formula & symmetry & case & functional & remark & result & observed \\
\hline
Ag9InGaBi & P3m1 & - & GGA-PBE & - & volume 19.3 Å³ per atom & - \\
Mo5CrN6 & C2/m & biaxially strained by -1% in the (001) plane & GGA-PBEsol & - & volume 9.4 Å³ per atom & - \\
MnCoNi6 & P4/mmm & - & PET-OMat-S (machine-learned potential) & - & wavenumber of the lowest-lying optical phonon at the Brillouin zone centre (negative if imaginary) 151.9 cm⁻¹ & - \\
2H-MoTe2 & P63/mmc & -0.75% biaxial strain in the (0001) plane & HSE06@PBE & - & computed energy gap 1.13 eV & unstrained MoTe2 (2H, P63/mmc): band gap = 1.0 eV (bulk, indirect) \\
GeSi3O8 & Immm & -1.5% biaxial strain in the (010) plane & rigid-ion Morse (force field) & - & energy relative to the unstrained structure 7.626 meV/atom; ⟨σ∥⟩ (tension positive) -9.676 GPa & - \\
Al2NP & P-6m2 & - & DFT-LDA & - & wavenumber of the lowest-lying optical phonon at the Brillouin zone centre (negative if imaginary) -310.4 cm⁻¹ & - \\
ZrPtS4 & P2/c & under an applied pressure of 1 GPa & PET-OMAD-S+D3(BJ) (machine-learned potential) & - & volume 18.3 Å³ per atom & - \\
MnSiN2 (manganese silicon nitride) & Pna21 & biaxially strained by -0.5% in the (010) plane & r²SCAN & - & volume 10.7 Å³ per atom & unstrained MnSiN2 (Pna21): volume = 10.83 Å³/atom (diffraction) \\
δ′-niobium(III) nitride & P63/mmc & biaxially strained by -3% in the (10-10) plane & PET-OMAD-S (machine-learned potential) & - & energy relative to the unstrained structure 33.62 meV/atom; ⟨σ∥⟩ (tension positive) -17.62 GPa & - \\
B2CS & R3m & - & GGA-PBEsol & without LO-TO splitting & highest optical phonon frequency at Γ 1030 cm⁻¹ & - \\
NbWS3Se & P3m1 & - & rev-vdW-DF2 & - & ΔHf -0.98 eV/atom & - \\
ordered Ge0.375Si0.625 & Amm2 & biaxially strained by +2% in the (100) plane & GGA-PBEsol & - & longest Ge–X distance (X = first-shell neighbor) 2.470 Å; perpendicular strain ε⊥ along the (100) normal -0.891 % & - \\
SrMnO3 (strontium manganese trioxide) & P63/mmc & opposite spins on successive (0001) layers & GGA-PBE & - & computed energy gap 1.92 eV & SrMnO3 (4H hexagonal perovskite, P63/mmc): band gap = 2.5 eV (film, UV-Vis transmission) \\
IrNi3Si8 & P4/mmm & - & MACE-MPA-0 (machine-learned potential) & - & G_Hill 45.87 GPa; VRH-averaged elastic modulus E 126.2 GPa; elastic tensor component C11 226.4 GPa; elastic tensor component C12 128.3 GPa; elastic tensor component C13 147.1 GPa; elastic tensor component C33 226.2 GPa & - \\
zincblende cadmium(II) selenide & F-43m & - & PBE+D3 & - & computed energy gap 0.58 eV & band gap = 1.7 eV (sphalerite, 300 K, direct) \\
VZr3SSe7 & P3m1 & with the lattice vectors of HfZr3SSe7 & PBE+D3(BJ) & - & magnetic moment per atom 0.09 Bohr magnetons per atom & - \\
ZrSiO4 (zirconium(IV) silicate) & Cm & - & MACE-MPA-0 (machine-learned potential) & - & ΔHf -3.06 eV/atom & ZrSiO4 (zircon, I41/amd): formation enthalpy = -2034.2 kJ/mol (298.15 K) \\
LiCaAlP2 & Pmmm & biaxially strained by -2.25% in the (001) plane & PBEsol+D3 & - & D(E) averaged from about 0.2 eV below to about 0.2 eV above EF 0.490 states/eV per atom & - \\
Ba2CaTi3O9 & P4/mmm & - & vdW-DF-C09 & doubtful: it includes the strain energy of another functional's geometry & ΔHf -3.53 eV/atom & - \\
CrTaSe4 & - & sheet, +1.6% uniaxial strain along a shortest lattice vector & HSEsol & - & computed energy gap 0.00 eV & - \\
Pb6S3Se2Te & P2/m & uniaxial [100] strain of -3% & GGA-PBEsol & - & energy relative to the unstrained structure 4.428 meV/atom; uniaxial tensile stress (negative in compression) -1.627 GPa & - \\
FeB-type HfSi & Pnma & - & LDA (VWN) & - & D(E) averaged from about 0.2 eV below to about 0.2 eV above EF 0.219 states/eV per atom & - \\
SnSrHf2O6 & P4/mmm & under an applied pressure of 12 GPa & DFT-LDA & - & unit cell dimension a 3.995 Å; c 7.996 Å; crystallographic density Dx 8.580 g cm⁻³; average nearest-neighbor distance ⟨dNN⟩ 2.160 Å; mean Sn-site bond distance (CN = 12) 2.848 Å & - \\
Se (elemental selenium) & Pbam & under an applied pressure of 1 GPa & LAK & - & D(E) averaged from about 0.2 eV below to about 0.2 eV above EF 0.432 states/eV per atom; average electron speed at the Fermi level 9.222 10⁵ m/s & - \\
GaP (gallium monophosphide) & R-3m & - & GGA-PBEsol & - & computed energy gap 0.69 eV & GaP (zinc blende, F-43m): band gap = 2.26 eV (indirect) \\
YMn2Al3 & P6/mmm & - & PET-OMat-S (machine-learned potential) & - & G_Hill 53.69 GPa; VRH-averaged elastic modulus E 136.3 GPa; elastic tensor component C11 161.9 GPa; elastic tensor component C12 58.67 GPa; elastic tensor component C13 67.95 GPa; elastic tensor component C33 177.4 GPa & - \\
SnSSe & P3m1 & P3m1 chemical order, 20% hetero-pairs & r²SCAN+D3(BJ) & - & computed energy gap 0.90 eV & SnSSe (alloy, P-3m1): band gap = 1.59 eV (nanostructure, diffuse reflectance) \\
Zr3Mo3GaSn & R3 & uniaxial [1-100] strain of +2.25% & DFT-LDA & - & D(E) averaged from about 0.2 eV below to about 0.2 eV above EF 1.036 states/eV per atom; energy relative to the unstrained structure 2.291 meV/atom; uniaxial tensile stress (negative in compression) 2.725 GPa & - \\
FeCrSi2 & P21 & uniaxial [100] strain of +1.5% & GGA-PBEsol & - & longest Si–X distance (X = first-shell neighbor) 2.913 Å; mean transverse strain ε_trans -0.408 % & - \\
Na2PNO6 & Pm & - & vdW-DF-cx & doubtful & direction-averaged hole mass mh (harmonic mean) 7.569 m0 & - \\
Zr2Ti3N5 & R-3m & +1% uniaxial strain along [1-100] & GGA-PBE & - & volume 10.7 Å³ per atom & - \\
NiAg2Hg & C2/m & biaxially strained by +1.6% in the (100) plane & GGA-PBE & - & unit cell dimension a 9.780 Å; b-axis lattice constant 3.032 Å; c 4.817 Å; crystallographic density Dx 11.47 g cm⁻³; average nearest-neighbor distance ⟨dNN⟩ 2.756 Å; min. Hg–1NN distance 2.846 Å & - \\